Formula  Symmetry  Case  Theory  Remark  Result  expt.
Mg2Sc  P63/mmc  (10-10) surface, 8.3 Å film  AM05  doubtful: it includes the strain energy of another functional's geometry  surface energy σ 1.02 J m-2  -
rhombohedral AlIr  R3̄m, No. 166  neutral interstitial hydrogen atom, 32 atoms per supercell  LDA  -  density of states N(E) averaged over approximately E_F ± 0.4 eV 0.490 states/eV per atom  -
monoclinic AlInGaAs₃  Cc, No. 9  -  r2SCAN  -  volume 24.5 Å3/atom  -
rhombohedral ordered InSe₀.₅S₀.₅  R3m, No. 160  two-dimensional crystal, thickness of 2 layers  HSE06@PBE  -  theoretical bandgap energy 1.80 eV  -
rhombohedral ordered Zr₀.₈Ti₀.₂N  R3̄m, No. 166  -  TPSS  -  density of states N(E) averaged over approximately E_F ± 0.4 eV 0.352 states/eV per atom  -
tetragonal MoO₂(001) slab  -  6.3 Å thin film  PBEsol  -  surface energy σ 1.05 J m-2  -
CdB2H8  P42nm  -  r2SCAN  -  theoretical bandgap energy 4.28 eV  -
RbBiO2  C2/c  -  PBE  -  unit-cell parameter a 8.208 Å; lattice parameter b 8.871 Å; lattice parameter c 6.094 Å; calculated density 5.914 g/cm^3; mean NN distance 2.297 Å; lattice parameter β (conventional cell) 124.3 °  a = 8.062, b = 8.389, c = 5.981 Å (single crystal, single-crystal diffraction, on the paper's own axes)
TaMoS2Se2  P3m1  As substituting for S (next to 3 Ta), 1 in 8  PBE+D3(BJ)  -  unit-cell parameter a 3.291 Å; lattice parameter c 12.34 Å; average bond length at the dopant site (3 nearest neighbors) 2.579 Å; relative change in volume per atom 0.343 %  -
monoclinic HfGeSi₄N₈  Pm, No. 6  -  PBE  -  calculated density 4.708 g/cm^3; mean NN distance 1.773 Å; unit-cell parameter a 7.952 Å; lattice parameter b 3.032 Å; lattice parameter c 7.987 Å; lattice parameter β (conventional cell) 119.4 °  -
rhombohedral CrCl₃  -  two-dimensional crystal, layer number N = 1  r2SCAN+rVV10  doubtful  effective mass of electrons 3.21 m_e  -
GaAlN2  R-3m  C substituting for N, 7.14% C  PBE  -  total spin moment m_s of the cell 0.938 μB; largest atomic spin magnetic moment 0.139 μB  -
monoclinic PtPdS₄  P2/m, No. 10  -  PET-MAD-S 1.6 (machine-learned potential)  doubtful: it includes the strain energy of another functional's geometry  ΔE_f -0.35 eV atom⁻¹  -
trigonal MoCrS₂Se₂  P3m1, No. 156  -  LDA  -  theoretical ε(lowest unoccupied) − ε(highest occupied) 0.027 eV  -
orthorhombic CrFeAs₂  Pmc2₁, No. 26  -  LDA  -  largest atomic spin magnetic moment 0.000 μB  -
orthorhombic Ti₂ZnSi(110) slab  Pmmm, No. 47  9.0 Å thin film  PBE  -  surface energy σ 1.58 J m-2  -